Simulation summary

1. VIr2Al8(001) surface (Immm, #71), film thickness 5.5 Å: HSE06 (remark: doubtful: it includes the strain energy of another functional's geometry) surface energy γ 2.23 J/m^2
2. In3Ga3Al2Sb8 (Cm, #8), neutral antimony monovacancy (VSb) (next to 4 Ga), calculated in a cell of 48 atoms: r²SCAN average outward relaxation of the first-neighbor shell around the defect -0.353 Å, maximum host-atom displacement 0.648 Å
3. MgZn2O3 (Amm2, #38): HSE06 calculated largest gap near E_F 2.930 eV, calculated E_gap (HOMO-LUMO) 2.930 eV [observed: MgZn2O3 (alloy, P63mc): band gap 3.99 eV (film, optical transmission)]
4. RbKSb2S4(100) surface (C2, #5), film thickness 15.2 Å: HISS calculated min. direct gap 2.745 eV